Simulation summary

Within r2SCAN meta-GGA, Mo3RuIrPt (space group Amm2) (under 12 GPa) is found to have an average volume per atom of 14.3 Å³/atom.
Within GGA-PBEsol, ZrNbCu2Sn4 (space group Cmm2) (ordered, space group Cmm2) is found to have an average volume per atom of 18.9 Å³/atom.
Within GGA-PBEsol, Sr2BiSbO4BrCl (space group Pm) (under 4 GPa) is found to have an average volume per atom of 19.9 Å³/atom.
Within HSE06 hybrid DFT, Y5Ti3N8 (space group R-3m) (+1.6% uniaxial strain parallel to [1-100]) is found to have an average volume per atom of 12.4 Å³/atom.
Within SevenNet-l3i5 (machine-learned potential), Mn5Co6Al (space group Cmmm) is found to have an average volume per atom of 11.7 Å³/atom.
MgSc2Ir (space group P4/mmm) (biaxially strained by +0.5% in the (110) plane) was studied in GGA-PBEsol, where its average volume per atom equals 20.0 Å³/atom.
NbHfSTe3 (space group P3m1) was studied in optPBE-vdW, where its average volume per atom equals 27.7 Å³/atom.
Within PET-OMAD-S (machine-learned potential), Na2GeI4 (space group I4/mmm) is found to have an average volume per atom of 38.3 Å³/atom.
Within PET-OMAD-S (machine-learned potential), Ti2FePdSb2 (space group I-42d) (under 10 GPa) is found to have an average volume per atom of 16.7 Å³/atom.
WMo2Pt2 (space group I4mm) was studied in GGA-PBEsol, where its average volume per atom equals 15.3 Å³/atom.
Ti5Co4Al (space group P4/mmm) was studied in PET-OMat-S (machine-learned potential), where its average volume per atom equals 13.9 Å³/atom.
carbon dioxide phase I (under 4 GPa) was studied in DFT-LDA, where its average volume per atom equals 10.7 Å³/atom. In experiments on CO2 (Pa-3) at ambient pressure, the volume is 14.82 Å³/atom (150 K, diffraction).